Simulation summary

EuThRh2H6 [Fm-3m] was studied in r2SCAN, where its computed bandgap energy equals 0.00 eV.
zirconium dodecaboride (ZrB<sub>12</sub>) [No. 225] was studied in r2SCAN, where its volume equals 7.8 A^3/atom. Experiment gives it a volume of 7.81 Å³/atom (140 K, diffraction).
Within PBE, rock salt yttrium nitride [No. 225] is found to have a volume of 14.8 A^3/atom. Experimentally, it has a volume of 14.50 Å³/atom (diffraction).
Within LDA against the same mixture, MgBe2H6 [Ibam] (compare: mixture) is found to have a LDA energy relative to the mixture of competing phases of 28 meV/atom.
B<sub>6</sub>Ba<sub>2</sub>Pt<sub>9</sub> [No. 191] was studied in r2SCAN, where its net magnetic moment μ equals 0.00 μB/atom.
NaH3F4 [P6322] was studied in r2SCAN+rVV10, where its theoretical density equals 1.97 g cm⁻³, its energy above the convex hull of competing phases equals 14 meV/atom and its cohesion energy equals 3.52 eV atom⁻¹.
Within PBE, Ag<sub>2</sub>HfMnSe<sub>4</sub> [No. 121] is found to have a volume of 27.2 A^3/atom.
Within r2SCAN, Li4PtN2 [Immm] is found to have a modulus of rigidity (G) of 30 GPa and a tensile modulus of 75 GPa.
Within r2SCAN, B<sub>2</sub>LaN<sub>3</sub> [No. 8] is found to have a net magnetic moment μ of 0.00 μB/atom.
Within DD-r2SCANH with spin-orbit coupling, Br<sub>7</sub>Nb<sub>3</sub>S [No. 156] is found to have an E<sub>g</sub>^dir − E<sub>g</sub> (DD-r2SCANH) of 0.00 eV.
Within r2SCAN, FeReSi [No. 63] is found to have a net magnetic moment μ of 0.00 μB/atom.
BaCaDy<sub>2</sub>SSe<sub>4</sub> [No. 63] was studied in PBE, where its theoretical density equals 5.57 g cm⁻³.
FeO<sub>4</sub>Rb<sub>3</sub> [No. 121] was studied in PBE, where its largest atomic magnetic moment equals 1.94 Bohr magnetons, its magnetization equals 0.00 T and its ferromagnetic stabilization energy relative to the lowest competing magnetic order equals -5 meV per magnetic atom.
Hg7F12 [P4/mmm] was studied in r2SCAN, where its ΔE<sub>f</sub> equals -1.54 eV atom⁻¹.
SrFe2Ni3 [P6/mmm] was studied in r2SCAN, where its net magnetic moment μ equals 1.25 μB/atom.
Within r2SCAN, Ba<sub>3</sub>Nb<sub>2</sub>O<sub>13</sub>W<sub>2</sub> [No. 139] (nonmagnetic calculation) is found to have a ΔE<sub>f</sub> of -2.82 eV atom⁻¹.
Within r2SCAN, Bi<sub>2</sub>CTi<sub>2</sub>Tl [No. 194] is found to have a B<sub>0</sub> of 65 GPa.
CoO<sub>4</sub>V [No. 13] was studied in r2SCAN+U+rVV10, where its net magnetic moment μ equals 0.00 μB/atom.
Co<sub>2</sub>CuZr<sub>6</sub> [No. 140] (nonmagnetic calculation) was studied in r2SCAN, where its volume equals 18.4 A^3/atom.
Within DD-r2SCANH, BeMgO<sub>2</sub> [No. 33] is found to have an E<sub>g</sub>^dir − E<sub>g</sub> (DD-r2SCANH) of 0.00 eV.
FeGe<sub>3</sub>Ti<sub>4</sub> [No. 140] (double counting: fixed, kelvin: 600) was studied in PBEsol+DMFT at 600 K with a fixed double counting, where its smaller of the magnetic-ion shares of the valence and conduction band edge states in DMFT, taken as 0 when no gap exists or a wide band sets it equals 0.0 %.
Within r2SCAN, Fe<sub>3</sub>O<sub>11</sub>S<sub>2</sub>Tl<sub>2</sub> [No. 150] is found to have a theoretical density of 4.56 g cm⁻³, a cohesion energy of 4.53 eV atom⁻¹ and a D(E<sub>F</sub>) of 0.097 per eV per atom.
lithium iron(III) oxide (LiFeO<sub>2</sub>) [No. 74] was studied in r2SCAN+U, where its net magnetic moment μ equals 0.00 μB/atom.
H<sub>2</sub>LaPt<sub>2</sub> [No. 191] was studied in r2SCAN, where its ΔE<sub>f</sub> equals -0.74 eV atom⁻¹.
AlBa<sub>3</sub>H<sub>5</sub>Si [No. 160] was studied in r2SCAN, where its volume equals 21.0 A^3/atom.
Cs<sub>3</sub>F<sub>4</sub>O<sub>5</sub>V<sub>2</sub> [No. 1] was studied in HSE06, where its computed bandgap energy equals 3.96 eV.
Within HSEsol, Ag<sub>4</sub>S<sub>4</sub>Zr [No. 215] is found to have a net magnetic moment μ of 0.00 μB/atom.
B<sub>2</sub>CeIr<sub>3</sub> [No. 191] was studied in PBE, where its modulus of rigidity (G) equals 113.1 GPa and its tensile modulus equals 294 GPa.
MgSiO2(OH)2 [Pm] was studied in r2SCAN+D3, where its theoretical density equals 3.23 g cm⁻³ and its energy above the convex hull of competing phases equals 190 meV/atom. When MgSiO2(OH)2 (phase H, Pnnm) is measured, the density is 3.47 g/cm³.
Within PBE, neodymium tetraboride (NdB<sub>4</sub>) [No. 127] is found to have a theoretical density of 5.77 g cm⁻³, an energy above the convex hull of competing phases of -72 meV/atom and a D(E<sub>F</sub>) of 0.10 per eV per atom. Measurements on it find a density of 5.83 g/cm³ (tetragonal).
GeLi<sub>8</sub>Mg [No. 85] was studied in PBE, where its theoretical density equals 1.43 g cm⁻³, its energy above the convex hull of competing phases equals 22 meV/atom, its cohesion energy equals 1.96 eV atom⁻¹ and its D(E<sub>F</sub>) equals 0.24 per eV per atom.
LiAl(CN2)2 [C2/c] was studied in PBEsol, on the structure from r2SCAN+rVV10, of the electrons alone, where its n (PBEsol) equals 1.927 and its PBEsol birefringence equals 0.587.